First-principles data

Q: What does DFT-r2SCAN give for BaCa3La6Sc4Mg6Ge10H6 in P4mm?
A: The atomic volume is 21.2 Å³/atom.

Task: estimate the r²SCAN+rVV10 result for CaNiAs in I41md.
Answer: atomic volume 18.8 Å³/atom

Task: estimate the DFT-r2SCAN result for LaRhGe in P4/nmm.
Answer: atomic volume 22.0 Å³/atom

Q: What does r²SCAN+rVV10 give for K2Na2TlHg2VS8 in P2, monoclinic?
A: The atomic volume is 25.0 Å³/atom.

Q: What does DFT-r2SCAN give for aragonite CaCO3 in Pnma, orthorhombic?
A: The atomic volume is 11.2 Å³/atom.
Measurements on CaCO3 (Pnma) find a volume of 11.35 Å³/atom (diffraction).

Q: What does DFT-r2SCAN give for Zr37N38 in R-3, rhombohedral?
A: The atomic volume is 12.2 Å³/atom.

Task: estimate the DFT-r2SCAN result for TiPtB in P-3m1, trigonal.
Answer: atomic volume 12.1 Å³/atom

Q: What does r²SCAN+rVV10 give for LaBO3 in R3m, rhombohedral?
A: The atomic volume is 12.0 Å³/atom.
Experiment gives LaBO3 (Pnma) a volume of 12.39 Å³/atom (296 K, diffraction).

Task: estimate the r²SCAN+rVV10 result for Zn15RhTe16 in I-43m.
Answer: atomic volume 28.1 Å³/atom

Task: estimate the r²SCAN+U+rVV10 result for CaMo2F14 in R-3, rhombohedral.
Answer: atomic volume 13.7 Å³/atom

Task: estimate the r²SCANh result for TlMg7Be8S16 in P-4, tetragonal.
Answer: atomic volume 18.5 Å³/atom

Task: estimate the r²SCAN+rVV10 result for Pd3Pb3Bi4 in I-43d, cubic.
Answer: atomic volume 25.5 Å³/atom